Simulation summary

Cu3PS4 (Pmn21), Cu vacancy by a hydrogen-like model (on r2SCAN+rVV10's band mass) (remark: a hydrogen-like estimate) => defect's acceptor level, above the valence-band top 0.11 eV, defect's deepest level, from the nearer band edge 0.11 eV
neodymium orthoferrite (NdFeO3) by r2SCAN+U (remark: 4f moments left out) => largest atomic moment 3.93 μB, magnetisation 0.00 T, lead of parallel spins over the best other order -228 meV per magnetic atom [lab value: ordered moment = 4.57 μB (for Fe, 43 K, neutron powder diffraction), saturation magnetisation = 0.006195 T (weak ferromagnetism of canted antiferromagnet)]
TiTa3S6 (No. 193) by rev-vdW-DF2 (remark: the magnetic order is undecided) => largest atomic moment 0.73 μB, magnetisation 0.07 T, size of the spin polarisation at Fermi level 97 %, lead of parallel spins over the best other order 3 meV per magnetic atom
Hf15Te16 (No. 107) by r2SCAN+rVV10 => bulk modulus 50 GPa
Ca2BiRu2O7 (No. 36), (100) face by r²SCAN (remark: on the O side of (100), O next to Ru, H to O and Ru) => barrier to splitting adsorbed H2O in r2SCAN 0.36 eV, transition-state energy for splitting H2O in r2SCAN -0.58 eV
Ta2AlB6 (No. 191) by PBEsol => energy of formation -0.5 eV per atom
W2Al (No. 129), (001) face, slab: large by RPBE => adsorption energy of H by RPBE -0.17 eV
YHf2ZrN4 (R-3m) by r²SCAN => shear modulus 158 GPa, Young's modulus 391 GPa
Nb5C4H (I4/m), (001) surface by r²SCAN (remark: on (001), N next to Nb, H to C) => energy of NH3's fragments side by side in r2SCAN 0.03 eV
Al3(NH)(NH2)N2 (No. 4) by r²SCAN => energy of formation -1.1 eV per atom
tungsten phosphide (WP) (No. 187), (10-11) face by r²SCAN => adsorption energy of whole H2O in r2SCAN -0.82 eV
WMoS4 (P-6m2) by r²SCAN => net moment 0.0 μB per atom
Y4PoTe5 (No. 26) by HSE06 => theoretical band gap 0.6 eV
Cs3InNb4W4O24 (No. 1) by r2SCAN+U => energy of formation -2.6 eV per atom
TaNbO5 (Pmc21) by r2SCAN+rVV10 => net moment 0.0 μB per atom
HfW2O6 (Pnma), (100) surface by r²SCAN => surface energy 1.3 J/m²
calcium ferrite-type strontium indate by r2SCANh => energy of formation -2.2 eV per atom
BaPbSnF6 (No. 129), element: F, temperature: 800, vacancies: 0 by PET-MAD corrected by r2SCAN+U, by classical dynamics => log10 of F's tracer diffusion coefficient (or its upper limit) at 800 K in the perfect crystal, in dynamics under a potential corrected by DFT -5.46 cm²/s, log ionic conductivity of F (or its upper limit) at 800 K in the perfect crystal -0.16 log₁₀ of S/cm
K4Ce3O7(O2) (No. 8) by HSE06 => theoretical band gap 3.3 eV
NbMnCo2 (No. 225), (331) face by r²SCAN => work function 4.4 eV
Ag7MnGaSn3Te4Se8 (No. 1) by r2SCAN+rVV10 => energy of formation -0.3 eV per atom
Ta4VSb11O32 (No. 1) by HSE06 => theoretical band gap 3.0 eV
Mg15RuS16 (No. 229) by the study of doping limits (r2SCAN+rVV10, against HSE06's band edges) => p-type doping limit above the valence-band top -0.34 eV, n-type doping limit below the conduction-band bottom 2.00 eV
LiIn2AlSb2Te2 (No. 113) by r2SCAN+rVV10 => net moment 0.0 μB per atom
Ag5Bi4S9 (No. 139), (101) face by r2SCAN+rVV10 => work function 5.3 eV
KAc3GeTe3 (No. 11) by r2SCAN+rVV10 => net moment 0.0 μB per atom
ZnIn2GeN4 (No. 121) by r2SCAN+rVV10 => density 6.62 g/cm³, energy above competing phases 45 meV/atom, cohesive energy 4.01 eV/atom
titanyl sulfate (TiO(SO4)) (No. 15) by r²SCAN => volume 12 Å³ per atom [lab value: TiO(SO4) (Pnma): volume = 12.95 Å³/atom (298 K, diffraction)]
Co3Ni (No. 51), (100) face, slab: large by r²SCAN => adsorption energy of H2O by r2SCAN -0.43 eV, adsorption energy of NH3 by r2SCAN -0.84 eV, adsorption energy of H2O less that of NH3 by r2SCAN 0.41 eV
K3Cu3Mo2S7 (No. 4) by HSE06 => theoretical band gap 0.2 eV
Ti5Ru6Sb3 (R3m) by r²SCAN => density 8.63 g/cm³, energy above competing phases 17 meV/atom, cohesive energy 5.60 eV/atom, states at Fermi level 0.67 per eV per atom
kesterite-type copper magnesium tin selenide, (123) face by r²SCAN (remark: may be polar) => surface energy 0.5 J/m²